RbYS2 (space group R-3m), Ba substituting for Rb, 1 in 7 by r²SCAN => cell length a 4.068 Å, unit-cell edge length c 22.61 Å, average distance from the dopant site to its 6 nearest neighbors 3.220 Å, relative change in volume per atom -1.457 %
HfZrCN (space group I-4m2) by r²SCAN => cell length a 4.618 Å, unit-cell edge length c 9.224 Å
Ag2VPO6 (space group C2/m), Hf substituting for V, 1 in 4 by PBEsol => cell length a 12.82 Å, b 6.352 Å, unit-cell edge length c 6.188 Å, average distance from the dopant site to its 2 nearest neighbors 1.981 Å, relative change in volume per atom 2.991 %
ZrTiPd14 (space group P4/mmm) by r²SCAN => cell length a 5.559 Å, unit-cell edge length c 7.873 Å
LiLaGe₂ (space group Pnma, orthorhombic) by r²SCAN => cell length a 7.910 Å, b 4.013 Å, unit-cell edge length c 10.91 Å, ρ_calc 5.584 g/cc, average distance from each atom to its closest neighbor 2.708 Å, smallest interatomic separation 2.532 Å; vs observed: a = 7.84 Å (single crystal, 200 K, single-crystal X-ray diffraction, on the paper's own axes)
BeCd3Te4 (space group P-43m), Se substituting for Te, 1 in 16 by HSE06 => cell length a 6.297 Å, average distance from the dopant site to its nearest neighbor 2.276 Å, relative change in volume per atom -1.295 %
Ag₃VTe₄ (space group P4̄3m, cubic), Bi(Te) defect, 1 in 16 by r²SCAN => cell length a 6.410 Å, average distance from the dopant site to its 4 nearest neighbors 2.764 Å, relative change in volume per atom 0.081 %
WC-type MoN (space group P-6m2), Sb substituting for Mo, 25% Sb by r²SCAN => cell length a 2.947 Å, unit-cell edge length c 2.953 Å, average distance from the dopant site to its 6 nearest neighbors 2.352 Å, relative change in volume per atom 11.31 %
M'-YTaO4 (space group P2/c), Se substituting for O (4-fold site), 3.12% Se by HSE06 => cell length a 5.137 Å, b 5.715 Å, unit-cell edge length c 5.322 Å, average distance from the dopant site to its nearest neighbor 2.489 Å, relative change in volume per atom 5.598 %
La₃HfBi₅ (space group P6₃/mcm, hexagonal) by r²SCAN => cell length a 9.864 Å, unit-cell edge length c 6.570 Å; vs observed: a = 9.751, c = 6.509 Å (293 K, diffraction)
Ca3LaTi4O12 (space group Pm), Hf substituting for Ti (site 2 of 2), 1 in 8 by r²SCAN => cell length a 5.445 Å, b 7.759 Å, unit-cell edge length c 5.524 Å, average distance from the dopant site to its 6 nearest neighbors 2.056 Å, relative change in volume per atom 1.760 %
2Ha-TaSe₂, Gd(Ta) defect, 1 in 8 by rVV10 => cell length a 3.565 Å, unit-cell edge length c 13.03 Å, average distance from the dopant site to its 6 nearest neighbors 2.805 Å, relative change in volume per atom 3.482 %
YCu4Ga6 (space group P-6m2), Cd substituting for Ga (12-fold site), 1 in 18 by r²SCAN => cell length a 7.085 Å, unit-cell edge length c 3.985 Å, average distance from the dopant site to its 12 nearest neighbors 2.892 Å, relative change in volume per atom 1.093 %
WAlO₄ (space group C2/m, monoclinic), Fe(Al) defect, 1 in 8 by r²SCAN (remark: doubtful: the cells may differ in a second way, such as a distortion that only some of them made, so their differences needn't come from the stated change) => cell length a 9.192 Å, b 5.708 Å, unit-cell edge length c 4.595 Å, average distance from the dopant site to its 6 nearest neighbors 1.959 Å, relative change in volume per atom 1.389 %
DyPtSb (space group F4̄3m, cubic) by PBEsol => cell length a 6.536 Å, ρ_calc 11.40 g/cc, average distance from each atom to its closest neighbor 2.830 Å, smallest interatomic separation 2.830 Å
Ti₂MnPt₂CuAl₂ (space group P4̄m2, tetragonal) by r²SCAN => cell length a 4.280 Å, unit-cell edge length c 6.097 Å
Ga₃Al₃As₂Sb₄ (space group Pmm2, orthorhombic) by r²SCAN => cell length a 4.242 Å, b 12.74 Å, unit-cell edge length c 5.980 Å
AgAl7 (space group Fm-3m), Zn substituting for Al (next to 2 Ag and 10 Al), 1 in 28 by r²SCAN => cell length a 8.014 Å, average distance from the dopant site to its 12 nearest neighbors 2.825 Å, relative change in volume per atom -0.209 %
Pb₆SSeTe₄ (space group P1, triclinic), Al(Pb) defect (next to 2 S and 4 Te), 1 in 18 by r²SCAN => cell length a 4.520 Å, b 9.162 Å, unit-cell edge length c 10.00 Å, relative change in volume per atom -0.412 %
Rb₅Hg₁₉ (space group I4/m, tetragonal), Cd(Hg) defect (4-fold site), 1 in 19 by r²SCAN => cell length a 11.78 Å, unit-cell edge length c 10.93 Å, average distance from the dopant site to its 4 nearest neighbors 2.932 Å, relative change in volume per atom -0.419 %
TiSi4TaC6 (space group P3m1) by r²SCAN => cell length a 3.160 Å, unit-cell edge length c 15.87 Å
B1 InN, Cd(In) defect, 1 in 16 by r²SCAN => cell length a 4.660 Å, average distance from the dopant site to its 6 nearest neighbors 2.401 Å, relative change in volume per atom 0.332 %
Ba₂PtInO₆ (space group Fm3̄m, cubic), C(O) defect, 1 in 24 by r²SCAN => cell length a 8.260 Å, average distance from the dopant site to its 2 nearest neighbors 2.043 Å, relative change in volume per atom 0.776 %
Ti₂Ni₂Al (space group P4/mbm, tetragonal), Cu(Ni) defect, 1 in 12 by r²SCAN => cell length a 6.738 Å, unit-cell edge length c 3.052 Å, average distance from the dopant site to its 9 nearest neighbors 2.576 Å, relative change in volume per atom 0.498 %
La₂Pt₃AgSn₄ (space group P4̄m2, tetragonal), Ge(Sn) defect (site 2 of 3), 1 in 16 by r²SCAN => cell length a 4.614 Å, unit-cell edge length c 10.74 Å, average distance from the dopant site to its 4 nearest neighbors 2.551 Å, relative change in volume per atom -0.835 %
Cd₆SSe₂Te₃ (space group Pmm2, orthorhombic) by r²SCAN => cell length a 4.469 Å, b 13.41 Å, unit-cell edge length c 6.266 Å
LaV₆Sn₆ (space group P6/mmm, hexagonal), Ge(Sn) defect (site 1 of 3), 1 in 18 by r²SCAN => cell length a 5.527 Å, unit-cell edge length c 9.217 Å, average distance from the dopant site to its 6 nearest neighbors 2.726 Å, relative change in volume per atom -0.927 %
CsRbMg₂Bi₂ (space group P4mm, tetragonal), Li(Mg) defect, 1 in 8 by r²SCAN => cell length a 4.996 Å, unit-cell edge length c 9.014 Å, average distance from the dopant site to its 4 nearest neighbors 3.022 Å, relative change in volume per atom -0.153 %
TiFe6Sn6 (space group P6/mmm) by r²SCAN (remark: not the ground state) => cell length a 5.321 Å, unit-cell edge length c 8.929 Å
Mg3HgSSe3 (space group Pm) by PBEsol => cell length a 6.801 Å, b 4.208 Å, unit-cell edge length c 7.234 Å, ρ_calc 4.351 g/cc, average distance from each atom to its closest neighbor 2.521 Å, lattice parameter β (conventional cell) 90.00 deg
MgPt₈ (space group I4/mmm, tetragonal), Ni(Pt) defect (next to 1 Mg and 11 Pt), 1 in 24 by r²SCAN => cell length a 8.320 Å, unit-cell edge length c 3.920 Å, average distance from the dopant site to its 12 nearest neighbors 2.750 Å, relative change in volume per atom -0.910 %
NbAu (space group P4/mmm) by r²SCAN => cell length a 2.878 Å, unit-cell edge length c 4.191 Å, ρ_calc 13.86 g/cc, average distance from each atom to its closest neighbor 2.878 Å, smallest interatomic separation 2.878 Å